{"formula": "monoclinic BrCl5Li6", "sg": "P2/m", "case": "Te_Cl defect (site 2 of 3), 1-in-10 replacement", "xc": "SevenNet-l3i5+D3(BJ) (machine-learned potential)", "substitution energy [eV]": 4.11}
{"formula": "monoclinic AlGa3N4 (010)", "sg": "Cm", "case": "film thickness 7.9 Å", "xc": "HSE06@PBE", "CBM depth below vacuum [eV]": 3.21}
{"formula": "tetragonal BiBrO4Sc2 (101)", "sg": "P4/mmm", "case": "film thickness 3.6 Å", "xc": "HSEsol", "CBM depth below vacuum [eV]": 3.13}
{"formula": "tetragonal Ag2As2Ba", "sg": "I4/mmm", "xc": "DFT-PBE", "V/N [Å³ per atom]": 24.0, "experiment": "volume = 23.02 Å³/atom (295 K, diffraction)"}
{"formula": "wurtzite zinc sulfide (10-10)", "sg": "P63mc", "case": "film thickness 13.1 Å", "xc": "DFT-r2SCAN", "remark": "doubtful: it includes the strain energy of another functional's geometry", "surface formation energy [J m⁻²]": 0.51}
{"formula": "NiRuSi2", "case": "(110)-oriented film, thickness t ≈ 8 Å", "xc": "DFT-PBEsol", "calculated electronic band gap [eV]": 0.00}
{"formula": "tetragonal GeO4Sn (100)", "sg": "P-421m", "case": "film thickness 7.0 Å", "xc": "PBE0@PBE", "CBM depth below vacuum [eV]": 5.83}
{"formula": "GeSiC2", "sg": "R3m", "case": "neutral Ge vacancy, 28-atom cell, from the pure elements", "xc": "DFT (LDA)", "remark": "doubtful: it includes the strain energy of another functional's geometry", "ΔEf [eV]": 4.80}
{"formula": "C15 ZrFe2", "sg": "Fd-3m", "case": "Pt substituting for Fe, 1 in 16", "xc": "DFT-r2SCAN", "density of states within about 0.4 eV of the Fermi energy [states/eV per atom]": 0.652, "spin polarization near the Fermi level [%]": -13.45, "M_tot per cell [Bohr magnetons]": 25.71, "maximum spin magnetic moment on a single atom [Bohr magnetons]": 2.304}
{"formula": "orthorhombic S3Se", "sg": "Cmc21", "xc": "rev-vdW-DF2", "density of states within about 0.4 eV of the Fermi energy [states/eV per atom]": 0.468}
{"formula": "tetragonal Al3Sn", "sg": "I4/mmm", "xc": "revPBE+SOC", "density of states within about 0.2 eV of the Fermi energy [states/eV per atom]": 0.426, "average Fermi velocity [10⁵ m/s]": 13.29}
{"formula": "hexagonal CGeSi2 (11-20)", "sg": "P63mc", "case": "film thickness 8.6 Å", "xc": "optB88-vdW", "surface formation energy [J m⁻²]": 0.38}
{"formula": "Ge2STe", "sg": "R3m", "case": "(11-20) surface, 6.0 Å film", "xc": "HSE06@PBE", "CBM depth below vacuum [eV]": 3.99}
{"formula": "hexagonal AuMg3 (0001)", "sg": "P63/mmc", "case": "film thickness 12.9 Å", "xc": "EAM (force field)", "surface formation energy [J m⁻²]": 0.36}
{"formula": "orthorhombic magnesium metasilicate", "sg": "Imm2", "xc": "PBE0@PBE", "calculated widest gap in the density of states around EF [eV]": 7.029, "calculated occupied-unoccupied gap [eV]": 7.029, "experiment": "MgSiO3 (enstatite, Pbca): band gap = 8.8 eV (300 K, normal-incidence specular reflectance)"}
{"formula": "tetragonal lanthanum copper oxyselenide (100)", "sg": "P4/nmm", "case": "film thickness 6.0 Å", "xc": "DFT-PBEsol", "average nearest-neighbour interatomic distance [Å]": 2.320, "slab thickness between the outermost nuclei [Å]": 4.358, "minimum distance between any two atoms [Å]": 2.240}